At the r2SCAN+rVV10 level, LiMnScSe3 (space group P6322) shows a degree of spin polarisation of a current flowing in the best direction of 0.0 %, a maximum altermagnetic splitting ΔE_max of 0.00 eV, a mean altermagnetic band splitting of 0.000 eV and an E(lowest non-altermagnetic order) − E(lowest altermagnetic order) of -4.5 meV per magnetic atom. At the r2SCAN meta-GGA level, antiperovskite Mn3IrN shows a max. atomic moment of 3.18 μB, a magnetization of 0.00 T, a magnitude of the spin polarisation P at the Fermi energy of 0.0 % and an energy change from FM to the most stable non-FM ordering of -235 meV per magnetic atom. According to a learned potential, which relaxed it where DFT didn't, MnOF2 (space group I4_122) has an average atomic volume at the MLIP-relaxed geometry of 16.51 Å^3/atom, a formation energy E_f from a purely MLIP-based relaxation of -2.088 eV atom⁻¹ and an energy above the hull after geometry optimization with a machine-learning force field alone of 179 meV/atom. At the HSE06 hybrid DFT level, the potassium erbium oxide KErO2 (space group R-3m) shows a mean atomic volume of 15.6 Å^3/atom. Measurements on it find a volume of 15.78 Å³/atom (diffraction). According to GGA-PBE, Cs4NiAu3O (space group Cm) has a formation enthalpy of -0.40 eV atom⁻¹. At the GGA-PBE level, the Pu-Mg-Ru compound Pu2MgRu (space group P4/mmm) shows a net magnetization of 1.14 μB/atom. According to r2SCAN+rVV10, C4Cl4 (space group P-1) has a lattice energy of 74.6 kJ/mol. According to GGA-PBE, the rubidium lanthanum bromide Rb3LaBr6 (space group R-3c) has a density of 3.26 g/cm³, a decomposition energy (negative if stable) of 9 meV/atom and an E_coh per atom of 3.38 eV atom⁻¹.